First-principles data

compound & space group & system & method & remark & result & measured \\
\hline
KYHf2Se6 & Amm2 & - & MACE-MPA-0 (machine-learned potential) & - & volume 28.9 Å3/atom & - \\
antiperovskite ZnFe$_{3}$C & - & - & r²SCAN & doubtful: it includes the strain energy of another functional's geometry & formation energy per atom 0.15 eV/atom & - \\
Mg3ZnS4 & P-6m2 & - & PBE+D4 & - & calculated band gap 1.63 eV & - \\
GaCuO$_{2}$ & P3m1 & - & LDA & without LO-TO splitting & highest phonon wavenumber at q = 0 (without LO–TO splitting) 600 cm⁻¹ & GaCuO2 (rhombohedral delafossite, R-3m): highest zone-centre phonon = 729 cm⁻¹ (Raman spectroscopy) \\
GeSi7 & P-43m & -3.6% biaxial strain in the (001) plane & PET-MAD-S 1.6 (machine-learned potential) & without LO-TO splitting & highest phonon wavenumber at q = 0 (without LO–TO splitting) 530 cm⁻¹ & - \\
Sr2NbTiO6 & P4/mmm & - & r2SCAN+SOC & - & electronic DOS in a window of about ±0.2 eV centered on the Fermi energy 0.207 states/eV per atom & - \\
In$_{2}$Sn & Fm-3m & - & PBE & - & theoretical density 6.029 g/cm^3; average nearest-neighbour interatomic distance 3.147 Å; a 7.267 Å; average distance from the Sn site to its 8 nearest neighbors 3.147 Å & - \\
Sc$_{3}$BPb & Pm-3m & - & PBEsol & - & electronic DOS in a window of about ±0.2 eV centered on the Fermi energy 0.278 states/eV per atom & - \\
A15 GaMo$_{3}$ & Pm-3n & - & PBEsol & - & volume 14.8 Å3/atom & volume = 15.05 Å³/atom (35 K, diffraction) \\
CuCo$_{3}$ & I4/mmm & under biaxial strain of +0.8% in the (110) plane & PBEsol & - & a 3.507 Å; unit cell dimension c 7.047 Å; theoretical density 9.208 g/cm^3; average nearest-neighbour interatomic distance 2.462 Å; minimum distance from Co to its nearest neighbors 2.462 Å; longest Co bond length in the first coordination shell 2.498 Å & - \\
CoV2Se4 & C2/m & +2% uniaxial strain along [100] & PET-OMAD-S (machine-learned potential) & - & volume 16.1 Å3/atom & - \\
MgHgZn2S4 & P3m1 & +1.2% biaxial strain in the (0001) plane & PBE & - & strain perpendicular to the (0001) plane -0.838 % & - \\